HfGeSi4N8 in Pm, +2.4% biaxial strain in the (001) plane, other dimensions held; HSE06@PBE; computed smallest direct gap 4.220 eV
cubic InP in F-43m, sheared by +3.6% between the [110] and [001] axes; PET-OMAD-S (machine-learned potential); strain energy per atom 4.502 meV atom⁻¹; stress in shear 1.551 GPa
CuAlI4, sheet, +0.5% biaxial strain in its plane; PBE+D3(BJ) (remark: doubtful); hole effective mass (harmonic mean over directions) 0.849 m₀
WCoAl10 in R-3; EAM (force field); compression modulus 89 GPa
rhombohedral TiIrO$_{3}$ in R3c; PET-OMat-S (machine-learned potential); lowest Γ-point phonon frequency excluding acoustic modes (imaginary reported as negative) 115.1 cm-1
trigonal Se, ε$_{biax}$ = -1% in the (0001) plane; r2SCAN+rVV10; computed smallest direct gap 1.101 eV; vs experiment: unstrained Se (P3221): smallest direct gap = 1.95 eV (at an unstated temperature)
hexagonal SnMoS$_{2}$Se$_{2}$ in P-6m2, ε$_{biax}$ = +2% in the (0001) plane; DFT-LDA; atomic volume 20.6 Å3/atom
orthorhombic Fe$_{3}$Co$_{4}$PtPd$_{4}$ in Pmm2, ε$_{biax}$ = -0.75% in the (010) plane; DFT (PBEsol); atomic volume 12.5 Å3/atom
hexagonal Ba$_{2}$CuSe$_{3}$ in P-6, under an applied pressure of 1.5 GPa; r2SCAN meta-GGA (remark: doubtful: the average over energy may be far from the value at the Fermi level itself, and can even change the other way); density of electronic states g(E) within roughly 0.2 eV on either side of the Fermi level 0.990 states/eV per atom
La2RuAlO6 in I4/m, +1% biaxial strain in the (001) plane; DFT-LDA; magnetic moment 0.10 Bohr magnetons per atom
hexagonal InTe in P6$_{3}$/mmc, +1.5% strain along the [11-20] axis, no transverse cell relaxation; r2SCAN+rVV10; strain energy per atom 1.378 meV atom⁻¹; uniaxial stress (tension positive) 0.807 GPa
rhombohedral Ga$_{3}$InO$_{6}$ in R3; PW91; hole effective mass (harmonic mean over directions) 1.549 m₀